Task: estimate the PBE+D3(BJ) result for a Pb-on-In substitution in hexagonal InGaSe2 (space group P-6m2) (1/8 substitution).
Answer: ΔE_sub 1.30 eV

Q: What does PBEsol give for Mn3CoB4 (space group Pm)?
A: The ρ is 6.980 g/cm³, the mean NN distance is 1.967 angstrom, the lattice parameter a is 4.021 angstrom, the unit-cell edge length b is 2.991 angstrom, the c lattice constant is 5.280 angstrom and the lattice parameter β (conventional cell) is 90.33 degrees.

Q: What does rSCAN give for the trigonal tellurium(10-11) surface (space group P3121) (18.9 Å thick) (remark: doubtful: the cells may differ in a second way, such as a distortion that only some of them made, so their differences needn't come from the stated change)?
A: The E_vac − EF is 4.92 eV.
In the lab, Te (P3121) shows a work function of 5 eV (photoelectric).

Task: estimate the PBEsol result for monoclinic Al10InGaN12 (space group C2/m).
Answer: cell volume per atom 8.8 Å^3/atom

Q: What does PET-MAD-S 1.6 (machine-learned potential) give for the monoclinic Pt2GeSi(001) surface (space group P21) (5.4 Å thick) (remark: doubtful)?
A: The E_surf is 0.78 J/m².

Task: estimate the PBEsol result for tetragonal BaCr2As2 (space group I4/mmm) (remark: not the ground state).
Answer: magnetic moment per atom 0.93 μB/atom

Task: estimate the PET-OMat-S (machine-learned potential) result for the (110) surface of Pb2TeSe (space group Pmc21) (16.1 Å film).
Answer: E_surf 0.13 J/m²

Q: What does PBEsol+D3(BJ) give for an atomically thin sheet of 2H-gallium(II) sulfide (2-layer)?
A: The electron affinity (EA) is 3.94 eV.

Q: What does SevenNet-l3i5 (machine-learned potential) give for a neutral Ge monovacancy in orthorhombic SnGeO4 (space group Cmmm) (24-atom supercell, referenced to the pure elements)?
A: The defect formation energy is 11.06 eV.

Q: What does PET-OMAD-S (machine-learned potential) give for the theta-Al2Cu(100) surface (9.0 Å thick)?
A: The E_surf is 1.47 J/m².

Q: What does PBE give for wurtzite gallium phosphide?
A: The lattice parameter a is 3.882 angstrom, the c lattice constant is 6.396 angstrom, the ρ is 4.007 g/cm³, the mean NN distance is 2.381 angstrom and the separation of the closest pair of atoms is 2.381 angstrom.
Experiment gives GaP (F-43m) a density of 4.13 g/cm³ (theoretical density). Experiment gives GaP (P63mc) a = 3.842, c = 6.335 Å (nanostructure, synchrotron X-ray diffraction).

Q: What does PBEsol give for PdNiGe2 (space group P21/m)?
A: The cell volume per atom is 14.5 Å^3/atom.

Q: What does mBJ give for a neutral Sb vacancy in Al4PAs2Sb (space group Pmm2) (32-atom cell) (remark: doubtful: the result may have an error that comes from the set-up or the analysis)?
A: The largest local spin magnetic moment μ_spin is 0.049 μ_B.

Task: estimate the PBEsol result for the cubic LiAgTe(110) surface (space group F-43m) (11.5 Å thick).
Answer: electron affinity (EA) 3.24 eV

Task: estimate the LDA result for the trigonal NiAgCu2(10-10) surface (space group P-3m1) (6.9 Å thick).
Answer: D(E) averaged from about 0.2 eV below to about 0.2 eV above EF 0.719 states/eV per atom

Task: estimate the PET-MAD-S 1.6 (machine-learned potential) result for AlB2-type yttrium diboride.
Answer: heat of formation -0.66 eV atom⁻¹

Q: What does r2SCAN give for monoclinic CdPbSnS3 (space group Pm)?
A: The ΔH_mix relative to Pb2SnS3 (P21/m) and Cd2SnS3 (P21/m) is 23.62 meV/atom.

Task: estimate the PBEsol result for the (100) surface of GaAl5 (space group C2/m) (6.0 Å film).
Answer: D(E) averaged from about 0.2 eV below to about 0.2 eV above EF 0.418 states/eV per atom

Q: What does PBE give for Sc3Hf2ZrFeTe2 (space group Amm2)?
A: The calculated electronic band gap is 0.00 eV.

Task: estimate the r2SCAN result for a neutral Si vacancy in Sc4Ir7Si6 (space group Im-3m) (34-atom cell, from the pure elements).
Answer: defect formation energy 3.68 eV

Task: estimate the r2SCAN result for a neutral P vacancy (site 2 of 2) in In2Ga2P3As (space group Cmm2) (32-atom cell).
Answer: net spin magnetization integrated over the cell 0.999 μ_B and largest local spin magnetic moment μ_spin 0.068 μ_B

Q: What does optB88-vdW give for an atomically thin sheet of Janus PtSSe (space group P3m1) (1L) (remark: doubtful)?
A: The ionisation energy is 6.29 eV.

Task: estimate the r2SCAN result for a Ga-on-Pb substitution (site 2 of 2) in monoclinic Pb3SSe2 (space group C2/m) (1/15 substitution).
Answer: lattice parameter a 7.453 angstrom, unit-cell edge length b 12.87 angstrom, c lattice constant 4.281 angstrom, average distance from the impurity site to the 6 nearest atoms 3.005 angstrom and relative change in mean atomic volume -1.950 %

Q: What does PBE give for the tetragonal HfZr2N3(001) surface (space group I4/mmm) (6.9 Å thick)?
A: The E_vac − EF is 2.12 eV.

Task: estimate the r²SCAN+D3(BJ) result for nevskite (bismuth monoselenide).
Answer: lattice parameter a 4.210 angstrom and c lattice constant 23.42 angstrom
As measured, BiSe (P-3m1) has a = 5.99 Å (298 K).

Task: estimate the PET-MAD-S 1.6 (machine-learned potential) result for Ti3NbC2 (space group Imm2).
Answer: shear modulus (VRH average) 59.08 GPa, E_Hill 157.3 GPa and VRH Poisson's ratio 0.331

Task: estimate the r2SCAN result for a sheet of BN.
Answer: electron affinity (EA) 0.80 eV

Q: What does optB86b-vdW give for the rhombohedral TaNbC2(11-20) surface (space group R-3m) (9.5 Å thick)?
A: The D(E) averaged from about 0.2 eV below to about 0.2 eV above EF is 0.407 states/eV per atom.

Task: estimate the r2SCAN result for HfNb3O8 (space group Pmmm).
Answer: D(E) averaged from about 0.4 eV below to about 0.4 eV above EF 0.410 states/eV per atom

Q: What does rSCAN give for the rhombohedral GaAlN2(11-20) surface (space group R3m) (6.3 Å thick)?
A: The ionisation energy is 6.04 eV.

Task: estimate the LDA result for monoclinic PdPt7Ge4Si4 (space group Cm).
Answer: heat of formation -0.62 eV atom⁻¹

Q: What does rSCAN give for tetragonal Fe2SSe (space group P4mm)?
A: The D(E) averaged from about 0.2 eV below to about 0.2 eV above EF is 0.578 states/eV per atom and the mean Fermi speed is 2.884 10⁵ m/s.